In experiments on PdSb2 (Pa-3), the density is 8.625 g/cm³ (pyrite, 298 K) and a = 6.439 Å (pyrite). Calculations on PdSb2 (space group Pa-3) with PBEsol yield a density of 8.616 g/cc, a mean nearest-neighbor separation of 2.674 angstrom, a lattice parameter a of 6.461 angstrom and an average Pd-site bond length (6 nearest neighbors) of 2.674 angstrom.
As measured, CuS2 (pyrite type, Pa-3) has a density of 4.24 g/cm³. With PBEsol, we obtain for CuS2 (space group Pnnm) a density of 4.489 g/cc, a mean nearest-neighbor separation of 2.158 angstrom, a lattice parameter a of 4.641 angstrom, a b lattice parameter of 5.742 angstrom, a length of lattice vector c of 3.544 angstrom and an average Cu-site bond length (6 nearest neighbors) of 2.404 angstrom.
Experimentally, SrAuSb (P63/mmc) has a = 4.677, c = 8.696 Å (single crystal, powder XRD). With PBEsol, we obtain for hexagonal SrAuSb (space group P6₃/mmc) a density of 8.230 g/cc, a mean nearest-neighbor separation of 2.956 angstrom, a lattice parameter a of 4.684 angstrom, a length of lattice vector c of 8.629 angstrom and an average Sr-site bond length (12 nearest neighbors) of 3.459 angstrom.
In experiments on VSi2 (P6422), the density is 4.5 g/cm³ (hexagonal) and a = 4.562 Å (hexagonal). With PBEsol, we obtain for C40 VSi2 (space group P6422) a density of 4.760 g/cc, a mean nearest-neighbor separation of 2.471 angstrom, a lattice parameter a of 4.526 angstrom, a length of lattice vector c of 6.318 angstrom and an average V-site bond length (10 nearest neighbors) of 2.562 angstrom.
Calculations on cubic NbMo (space group Pm-3m) with PBEsol yield a density of 9.618 g/cc, a mean nearest-neighbor separation of 2.767 angstrom, a lattice parameter a of 3.195 angstrom and an average Mo-site bond length (12 nearest neighbors) of 2.909 angstrom.
With PBEsol, we obtain for tetragonal MgZnO₂ (space group P4/mmm) a density of 5.292 g/cc, a mean nearest-neighbor separation of 2.118 angstrom, a mean Mg–neighbor distance (6 nearest neighbors) of 2.121 angstrom and a mean Zn–neighbor distance (6 nearest neighbors) of 2.121 angstrom.
Calculations on trigonal GaBP₂ (space group P3m1) with PBEsol yield a density of 3.803 g/cc, a mean nearest-neighbor separation of 2.074 angstrom, a lattice parameter a of 3.487 angstrom, a length of lattice vector c of 5.907 angstrom and an average B-site bond length (4 nearest neighbors) of 2.070 angstrom.
Experiment gives ScAu2Al (Fm-3m) a = 6.53 Å. With PBEsol, we obtain for Heusler ScAu₂Al a density of 11.23 g/cc, a mean nearest-neighbor separation of 2.818 angstrom, a lattice parameter a of 6.508 angstrom and an average Au-site bond length (8 nearest neighbors) of 2.818 angstrom.
Calculations on cubic VWSi (space group F-43m) with PBEsol yield a density of 8.705 g/cc, a mean nearest-neighbor separation of 2.535 angstrom, a lattice parameter a of 5.854 angstrom and an average W-site bond length (8 nearest neighbors) of 2.535 angstrom.
In experiments on unstrained CoAl (cubic, Pm-3m), the density is 6.04 g/cm³ (theoretical density). With PBEsol, we obtain for B2 CoAl (under uniaxial strain of -2% in the [001] direction) a density of 6.399 g/cc, a mean nearest-neighbor separation of 2.438 angstrom, a minimum distance from Co to its nearest neighbors of 2.438 angstrom, a longest center-to-vertex distance in the Co coordination polyhedron of 2.438 angstrom and a ⟨ε_⊥⟩ of 0.582 %.
Calculations on cubic CaMg₃O₄ (space group Pm-3m) with PBEsol yield a density of 3.448 g/cc, a mean nearest-neighbor separation of 2.200 angstrom, a lattice parameter a of 4.401 angstrom, a mean Ca–neighbor distance (6 nearest neighbors) of 2.200 angstrom and a mean Mg–neighbor distance (6 nearest neighbors) of 2.200 angstrom.
Calculations on orthorhombic SrCaGa₈ (space group Cmmm) with PBEsol yield a density of 5.668 g/cc, a mean nearest-neighbor separation of 2.685 angstrom, a lattice parameter a of 6.150 angstrom, a b lattice parameter of 10.60 angstrom, a length of lattice vector c of 6.163 angstrom and a mean Sr–neighbor distance (16 nearest neighbors) of 3.374 angstrom.
With PBEsol, we obtain for rhombohedral TiV₂B₆ (space group R-3m) a density of 5.020 g/cc, a mean nearest-neighbor separation of 1.918 angstrom, a lattice parameter a of 5.185 angstrom, a length of lattice vector c of 9.146 angstrom, a mean Ti–neighbor distance (12 nearest neighbors) of 2.306 angstrom and a mean V–neighbor distance (12 nearest neighbors) of 2.304 angstrom.